Calculated properties

1. Hf2Sn2SeS7 (P1), +1.5% biaxial strain parallel to (001): PBEsol lattice constant a 6.021 Å, lattice constant b 6.463 Å, lattice constant c 6.349 Å, density 6.040 g/cm³, mean distance to the nearest neighbour 2.554 Å, shortest distance from S to its first shell of neighbours 2.507 Å
2. SrHg2Si2 (Imm2), -1.2% biaxial strain parallel to (001): PBE lattice constant a 4.013 Å, lattice constant b 5.168 Å, lattice constant c 11.34 Å, density 7.695 g/cm³, mean distance to the nearest neighbour 2.709 Å, shortest distance from Si to its first shell of neighbours 2.444 Å
3. PbTiO3 (lead titanate) (Amm2), -0.75% biaxial strain parallel to (001): PBE lattice constant a 3.884 Å, lattice constant b 5.652 Å, lattice constant c 5.884 Å, density 7.793 g/cm³, mean distance to the nearest neighbour 1.985 Å, shortest distance from Pb to its first shell of neighbours 2.445 Å [observed: unstrained PbTiO3 (P4mm): density 7.94 g/cm³]
4. Nb3AsP2 (Cm): r2SCAN lattice constant a 12.04 Å, lattice constant b 3.389 Å, lattice constant c 10.09 Å, density 6.984 g/cm³, mean distance to the nearest neighbour 2.547 Å, β of the conventional cell 106.2 °
5. wurtzite cadmium sulfide (P63mc), +1.2% biaxial strain parallel to (0001): PBEsol lattice constant a 4.179 Å, lattice constant c 6.643 Å, density 4.775 g/cm³, mean distance to the nearest neighbour 2.537 Å, shortest distance from Cd to its first shell of neighbours 2.537 Å, longest distance from Cd to its first shell of neighbours 2.537 Å [observed: unstrained CdS (hexagonal, P63mc): density 4.82 g/cm³ (298 K); unstrained CdS (wurtzite, P63mc): a = 4.135, c = 6.749 Å (298 K)]
6. GeSi2O6 (C2), +1% biaxial strain in the (001) plane: r2SCAN lattice constant a 8.737 Å, lattice constant b 4.952 Å, lattice constant c 5.475 Å, density 3.152 g/cm³, mean distance to the nearest neighbour 1.631 Å, shortest distance from Si to its first shell of neighbours 1.615 Å
7. Mg3Zn2O5 (R-3m): PBEsol lattice constant a 3.000 Å, lattice constant c 36.53 Å, density 4.962 g/cm³, mean distance to the nearest neighbour 2.109 Å, shortest distance from Mg to its first shell of neighbours 2.100 Å, longest distance from Mg to its first shell of neighbours 2.116 Å
8. PbC2O4 (P-1), +0.5% biaxial strain in the (001) plane: rev-vdW-DF2 lattice constant a 5.561 Å, lattice constant b 5.695 Å, lattice constant c 6.808 Å, density 5.299 g/cm³, mean distance to the nearest neighbour 1.440 Å, shortest distance from C to its first shell of neighbours 1.260 Å
9. Ru2Co2NiSi10 (R3m), +3% biaxial strain in the (0001) plane: r2SCAN lattice constant a 3.887 Å, lattice constant c 47.95 Å, density 5.238 g/cm³, mean distance to the nearest neighbour 2.344 Å, shortest distance from Si to its first shell of neighbours 2.256 Å, longest distance from Si to its first shell of neighbours 2.763 Å
10. Mo2S3Se (Pmm2): PBE+D3(BJ) lattice constant a 3.179 Å, lattice constant b 12.26 Å, lattice constant c 5.502 Å, density 5.684 g/cm³, mean distance to the nearest neighbour 2.419 Å
11. Eu2Ru3Ga5 (Ibam): PBE+U lattice constant a 10.03 Å, lattice constant b 12.95 Å, lattice constant c 5.923 Å
12. VAl (P-6m2), +3% biaxial strain parallel to (0001): PBEsol lattice constant a 2.814 Å, lattice constant c 4.319 Å, density 4.370 g/cm³, mean distance to the nearest neighbour 2.702 Å, shortest distance from Al to its first shell of neighbours 2.702 Å, longest distance from Al to its first shell of neighbours 2.814 Å
13. Ca2NdIn (Fm-3m): PBE lattice constant a 8.048 Å, density 4.322 g/cm³, mean distance to the nearest neighbour 3.485 Å
14. Pt2Si3 (P63/mmc), -0.75% biaxial strain in the (0001) plane: PBE lattice constant a 3.912 Å, lattice constant c 12.15 Å, density 9.783 g/cm³, mean distance to the nearest neighbour 2.468 Å, shortest distance from Pt to its first shell of neighbours 2.425 Å, longest distance from Pt to its first shell of neighbours 2.740 Å [observed: Pt2Si3 (P63/mmc): a = 3.841, c = 11.924 Å (film, X-ray diffraction)]
15. SrSbP (P4/nmm): r2SCAN lattice constant a 4.446 Å, lattice constant c 8.823 Å, density 4.577 g/cm³, mean distance to the nearest neighbour 2.657 Å, shortest distance from Sr to its first shell of neighbours 3.042 Å, longest distance from Sr to its first shell of neighbours 3.317 Å
16. cubic hafnium oxide: PBE lattice constant a 5.072 Å, density 10.71 g/cm³, mean distance to the nearest neighbour 2.196 Å, shortest distance from Hf to its first shell of neighbours 2.196 Å, longest distance from Hf to its first shell of neighbours 2.196 Å [observed: a = 5.115 Å (diffraction), density 10.43 g/cm³ (cubic)]
17. Ga2Al5As7 (C2), -1.5% biaxial strain parallel to (100): PBEsol lattice constant a 12.87 Å, lattice constant b 5.595 Å, lattice constant c 8.859 Å, density 4.194 g/cm³, mean distance to the nearest neighbour 2.444 Å, shortest distance from Ga to its first shell of neighbours 2.448 Å
18. CdZn6Se3Te4 (R3m), +3% biaxial strain parallel to (0001): r2SCAN lattice constant a 4.355 Å, lattice constant c 71.56 Å, density 5.306 g/cm³, mean distance to the nearest neighbour 2.568 Å, shortest distance from Te to its first shell of neighbours 2.632 Å, longest distance from Te to its first shell of neighbours 2.807 Å
19. rock-salt VC (Fm-3m): PBEsol lattice constant a 4.129 Å, density 5.939 g/cm³, mean distance to the nearest neighbour 2.065 Å, shortest distance from C to its first shell of neighbours 2.065 Å, longest distance from C to its first shell of neighbours 2.065 Å [observed: a = 4.17 Å (B1), density 5.77 g/cm³ (specific gravity)]
20. InGaAl2Sb4 (Pm): PBEsol lattice constant a 7.636 Å, lattice constant b 4.417 Å, lattice constant c 7.647 Å, density 4.955 g/cm³, mean distance to the nearest neighbour 2.677 Å, β of the conventional cell 109.5 °
21. Nb2MoVO8 (Pm): PBEsol lattice constant a 4.796 Å, lattice constant b 2.869 Å, lattice constant c 9.598 Å, density 5.793 g/cm³, mean distance to the nearest neighbour 1.966 Å, β of the conventional cell 90.60 °
22. TiWO5 (Cc), +1.6% biaxial strain parallel to (100): PBE lattice constant a 12.51 Å, lattice constant b 4.970 Å, lattice constant c 5.607 Å, density 6.121 g/cm³, mean distance to the nearest neighbour 1.817 Å, shortest distance from W to its first shell of neighbours 1.775 Å
23. Ga2Al2SnO8 (C2/m): r2SCAN lattice constant a 11.96 Å, lattice constant b 3.054 Å, lattice constant c 9.467 Å, density 5.048 g/cm³, mean distance to the nearest neighbour 1.839 Å, β of the conventional cell 123.2 °
24. Sr2BiNbO6 (I4/m), at p = 2.5 GPa: PBEsol lattice constant a 5.801 Å, lattice constant c 8.523 Å, density 6.636 g/cm³, mean distance to the nearest neighbour 2.127 Å, shortest distance from Sr to its first shell of neighbours 2.570 Å, longest distance from Sr to its first shell of neighbours 2.570 Å